Computed values

Experiment gives unstrained SiO2 (rutile (stishovite), P42/mnm) a highest zone-centre phonon of 967 cm⁻¹ (Raman scattering). According to r2SCAN meta-GGA, SiO2 in Ibam (-3.6% biaxial strain in the (010) plane) (remark: without LO-TO splitting) has a top zone-centre optical mode of 1251 cm^-1. At the GGA-PBEsol level, InGaPSb in Pmm2 (+3% biaxial strain in the (100) plane) (remark: without LO-TO splitting) shows a top zone-centre optical mode of 287 cm^-1. At the GGA-PBEsol level, NbCuAl in P4/nmm (remark: without LO-TO splitting) shows a top zone-centre optical mode of 289 cm^-1. At the GGA-PBEsol level, Ti4ZrN4 in I4/m ((001) plane strained biaxially by -4.5%, remaining dimensions unchanged) (remark: without LO-TO splitting) shows a top zone-centre optical mode of 707 cm^-1. At the r2SCAN meta-GGA level, L10 AuCu in P4/mmm (uniaxial strain ε = -1% along [110]) (remark: without LO-TO splitting) shows a top zone-centre optical mode of 194 cm^-1. At the HSE12s level, YAg2GaS4 in I-4 (remark: without LO-TO splitting) shows a top zone-centre optical mode of 356 cm^-1. According to GFN1-xTB (tight binding), Sn5Ge4Si3 in P3m1 (remark: without LO-TO splitting) has a top zone-centre optical mode of 370 cm^-1. In experiments on LiI (Fm-3m), the highest zone-centre phonon is 144 cm⁻¹ (film, far-infrared transmission). At the rVV10 level, LiI in P-3m1 (uniaxial strain ε = -0.5% along [1-100]) (remark: without LO-TO splitting) shows a top zone-centre optical mode of 291 cm^-1. According to HSE06 hybrid DFT, Y3SbBi2 in P-3m1 (remark: without LO-TO splitting) has a top zone-centre optical mode of 179 cm^-1. According to PET-MAD-S 1.6 (machine-learned potential), CaHe2ZrF6 in Fm-3m (remark: without LO-TO splitting) has a top zone-centre optical mode of 575 cm^-1. According to GGA-PBEsol, Mg2Zn3S3Te2 in R3m (uniaxial strain ε = +2% along [1-100]) (remark: without LO-TO splitting) has a top zone-centre optical mode of 355 cm^-1. At the r2SCAN meta-GGA level, MgCdSSe in R3m (-2.25% biaxial strain in the (0001) plane) (remark: without LO-TO splitting) shows a top zone-centre optical mode of 327 cm^-1. At the PET-OMat-S (machine-learned potential) level, Mg2AuZn3 in R-3m (remark: without LO-TO splitting) shows a top zone-centre optical mode of 265 cm^-1. At the r2SCAN meta-GGA level, CuSnAsSe in R3m (remark: without LO-TO splitting) shows a top zone-centre optical mode of 243 cm^-1. According to GGA-PBEsol, CsNO3 in Pmmn (remark: without LO-TO splitting) has a top zone-centre optical mode of 1389 cm^-1. At the PET-MAD-S 1.6 (machine-learned potential) level, CsSnH in Ama2 (+1.5% shear strain between [010] and [100]) (remark: without LO-TO splitting) shows a top zone-centre optical mode of 1593 cm^-1. According to HSE06 hybrid DFT, MgNi3Ag2 in P-3m1 (fixed MgPd3Ag2 cell) (remark: without LO-TO splitting) has a top zone-centre optical mode of 203 cm^-1. At the PET-OMAD-S (machine-learned potential) level, Ca2Cu2BiAs in P-6m2 (remark: without LO-TO splitting) shows a top zone-centre optical mode of 225 cm^-1. At the PET-OMat-S (machine-learned potential) level, Hg3MoN4 in Pmn21 (remark: without LO-TO splitting) shows a top zone-centre optical mode of 787 cm^-1. According to GGA-PBEsol, Li3Hg2In3Te8 in P-4 (remark: without LO-TO splitting) has a top zone-centre optical mode of 330 cm^-1. At the HSE06 hybrid DFT level, CuZnAs in P63mc (+1.6% biaxial strain in the (11-20) plane) (remark: without LO-TO splitting) shows a top zone-centre optical mode of 223 cm^-1. At the r2SCAN meta-GGA level, L12 Pt3In in Pm-3m (+3.6% uniaxial strain along [001], other dimensions held) (remark: without LO-TO splitting) shows a top zone-centre optical mode of 166 cm^-1. At the Stillinger-Weber (force field) level, Cd3HgS2Se2 in P3m1 (remark: without LO-TO splitting) shows a top zone-centre optical mode of 369 cm^-1. At the HSE06 hybrid DFT level, HfTa3P4 in Pm-3m (remark: without LO-TO splitting) shows a top zone-centre optical mode of 391 cm^-1. According to GGA-PBEsol, SrPdZn4 in F-43m (remark: without LO-TO splitting) has a top zone-centre optical mode of 258 cm^-1. According to PET-OMat-S+D3(BJ) (machine-learned potential), InSbS3 in Cmc21 (uniaxial strain ε = -2.4% along [010]) (remark: without LO-TO splitting) has a top zone-centre optical mode of 316 cm^-1. At the rev-vdW-DF2 level, rock-salt BaTe in Fm-3m (+3% biaxial strain in the (110) plane, other dimensions held) (remark: without LO-TO splitting) shows a top zone-centre optical mode of 88 cm^-1. According to DFT-LDA, CaIn3 in Pm-3m (remark: without LO-TO splitting) has a top zone-centre optical mode of 189 cm^-1. At the HSE06 hybrid DFT level, ZrAgGa2 in P4/mmm (remark: without LO-TO splitting) shows a top zone-centre optical mode of 220 cm^-1. In the lab, unstrained MoTe2 (P63/mmc) shows a highest zone-centre phonon of 290 cm⁻¹ (micro-Raman). At the r²SCAN+rVV10 level, 2H-MoTe2 (uniaxial strain ε = -1% along [0001]) (remark: without LO-TO splitting) shows a top zone-centre optical mode of 294 cm^-1. According to r2SCAN meta-GGA, CuScTe2 in I-42d (remark: without LO-TO splitting) has a top zone-centre optical mode of 240 cm^-1. According to GGA-PBEsol, SnGe2Si3N8 in R-3m (remark: without LO-TO splitting) has a top zone-centre optical mode of 866 cm^-1.